First-principles data

compound; symmetry; case; functional; remark; result; experiment
wurtz-stannite Ag2CdSiS4; -; +2.4% equibiaxial strain in (010), other strain components zero; PBEsol; -; lowest optical phonon frequency at Γ (imaginary shown as negative) 36.62 1/cm; -
AlB4P3As2; No. 160; -; GFN1-xTB (tight binding); -; bulk modulus B_0 127 GPa; -
Y2Rh2In; Immm; -; HSE06; -; "density of states within about 0.2 eV of the Fermi energy 0.468 states/eV per atom; Voigt–Reuss–Hill shear modulus 32.30 GPa; E_Hill 88.06 GPa; isotropic Poisson ratio (VRH) 0.363; speed of sound (longitudinal, polycrystalline) 4.388 km/s; polycrystalline transverse sound velocity 2.033 km/s"; -
Cd2SbAsS4Br2; No. 8; -; vdW-DF; -; V/N 26 Å3/atom; -
VNiSi; No. 74; -; r2SCAN; -; V/N 12 Å3/atom; -
VNb2C2; No. 166; -; LDA; -; density of states within about 0.2 eV of the Fermi energy 0.450 states/eV per atom; -
MgLa2Al7; P-4m2; -; PBEsol; -; "lowest optical phonon frequency at Γ (imaginary shown as negative) 59.50 1/cm; ρ_ab (phonon-limited, 300 K) 37.53 μΩ cm; c-axis ρ_e-ph at 300 K 27.35 μΩ cm; λ_e-ph 0.476; conduction-electron mean free path at 300 K 5.173 nm"; -
TiPt2Se3Te3; No. 156; -; LDA; doubtful: it includes the strain energy of another functional's geometry; formation energy -0.5 eV/atom; -
AgF2; No. 14; (001) plane strained biaxially by +1%; PBEsol; -; V/N 15 Å3/atom; unstrained AgF2 (Pbca): volume = 13.59 Å³/atom (diffraction)
SrAl2B2O7; No. 155; same cell size and shape as CaAl2B2O7; PBEsol; -; calculated E_gap 4.9 eV; -
SrCaAg2Au2Si4; C222; on the lattice of SrCaAg2Cu2Si4; HSE06; -; density of states within about 0.2 eV of the Fermi energy 0.222 states/eV per atom; -
SrCa2NP; No. 123; -; PET-OMAD-S+D3(BJ) (machine-learned potential); -; formation energy -1.1 eV/atom; -
InGaS2; No. 140; -; r2SCAN; -; "unit-cell parameter a 7.891 Å; lattice parameter c 5.909 Å; ρ_calc 4.489 g/cm³; average nearest-neighbor distance ⟨d_NN⟩ 2.451 Å"; -
Au6SnSb; No. 225; -; PBEsol; -; "isotropic Poisson ratio (VRH) 0.478; speed of sound (longitudinal, polycrystalline) 2.965 km/s; polycrystalline transverse sound velocity 0.611 km/s; Θ_D (elastic) 78.34 K"; -
orthorhombic AgCNS; No. 58; (001) plane strained biaxially by -3%; LDA; -; "relative permittivity ε_r (electronic contribution, averaged over directions) 4.085; directionally averaged long-wavelength refractive index 2.021"; -
Ba4TeSe3; R-3m; -; PBEsol; -; V/N 37 Å3/atom; -
SrAu2ZnSn; No. 119; -; r2SCAN; -; "density of states within about 0.2 eV of the Fermi energy 0.464 states/eV per atom; ħω_p (directional average) 5.449 eV; Drude ħω_p (ab-plane component) 5.786 eV; c-axis Drude plasma frequency 4.704 eV; orientationally averaged ρλ figure of merit 13.55 10⁻¹⁶ Ω m²; ρλ figure of merit for basal-plane transport 11.55 10⁻¹⁶ Ω m²"; -
Sr2AgAuPSb; No. 8; -; r²SCAN+D4; -; excess enthalpy over a mechanical mixture of P-6m2 Sr2Ag2PSb and P-6m2 Sr2Au2PSb 3.480 meV atom⁻¹; -
Cs2AuSb; No. 63; -; PBEsol; -; Θ_D (elastic) 87.78 K; -
YAgGe; No. 186; -; LDA; -; formation energy -0.7 eV/atom; -
MgSc2SiN4; No. 121; -; MACE-MPA-0 (machine-learned potential); -; formation energy -1.4 eV/atom; -
BaFe2C2; No. 139; -; LDA; -; density of states within about 0.2 eV of the Fermi energy 0.669 states/eV per atom; -
YFe2Ga2C; No. 123; (001) plane strained biaxially by +3%; PBEsol; without LO-TO splitting; highest-frequency Γ mode without LO–TO splitting 437 1/cm; -
GaB2P3; No. 44; -; PBEsol; -; "ρ_calc 3.648 g/cm³; average nearest-neighbor distance ⟨d_NN⟩ 2.026 Å; unit-cell parameter a 3.370 Å; b-axis lattice constant 10.20 Å; lattice parameter c 4.880 Å; average nearest-neighbor distance at the 4-coordinate B site 1.997 Å"; -